Simulation summary

r²SCAN predicts that KErP₄O₁₂ [#4] has an atomic volume of 12.9 Å3/atom. Measurements on KErP4O12 (P21) find a volume of 13.68 Å³/atom (diffraction).
r2SCAN+rVV10 predicts that GdInTe₂ [#166] has an atomic volume of 33.7 Å3/atom.